{"formula": "tetragonal ZnLaYO4", "sg": "I4mm", "xc": "SevenNet-0 (machine-learned potential)", "volume [Å³/atom]": 13.5}
{"formula": "monoclinic TaMoC2", "sg": "C2/m", "xc": "PBEsol", "volume [Å³/atom]": 10.6}
{"formula": "rhombohedral PbSnO3", "sg": "R3c", "xc": "SevenNet-l3i5 (machine-learned potential)", "volume [Å³/atom]": 14.2, "lab value": "PbSnO3 (Fd-3m): volume = 15.39 Å³/atom (diffraction)"}
{"formula": "tetragonal MoGeSi", "sg": "I4mm", "case": "+0.75% axial strain in the [001] direction", "xc": "MACE-MPA-0 (machine-learned potential)", "volume [Å³/atom]": 14.6}
{"formula": "hexagonal LaCu2", "sg": "P6/mmm", "xc": "PET-OMat-S (machine-learned potential)", "volume [Å³/atom]": 20.7, "lab value": "volume = 20.81 Å³/atom (diffraction)"}
{"formula": "cubic Ru3HgC", "sg": "Pm-3m", "case": "-1% axial strain in the [110] direction", "xc": "PET-OMat-S (machine-learned potential)", "volume [Å³/atom]": 13.7}
{"formula": "monoclinic ZrTi3O8", "sg": "Pm", "xc": "rigid-ion Morse (force field)", "volume [Å³/atom]": 17.7}
{"formula": "CrSi", "sg": "P63/mmc", "xc": "PBE", "volume [Å³/atom]": 17.4, "lab value": "CrSi (P213): volume = 12.33 Å³/atom (diffraction)"}
{"formula": "cubic PbTiO3", "sg": "Pm-3m", "xc": "PBE", "volume [Å³/atom]": 12.5, "lab value": "PbTiO3 (P4mm): volume = 12.66 Å³/atom (90 K, diffraction)"}
{"formula": "NbCoCu", "sg": "Imma", "case": "-0.8% biaxial strain in the (001) plane", "xc": "PET-OMat-S (machine-learned potential)", "volume [Å³/atom]": 13.2}
{"formula": "hexagonal MgGa2SiO6", "sg": "P-6m2", "xc": "MACE-MPA-0+D3(BJ) (machine-learned potential)", "volume [Å³/atom]": 10.3}
{"formula": "Rb2Cu2Cl3Br3", "sg": "Cm", "case": "+1% uniaxial strain along [100]", "xc": "CHGNet 0.3.0 (machine-learned potential)", "volume [Å³/atom]": 28.1}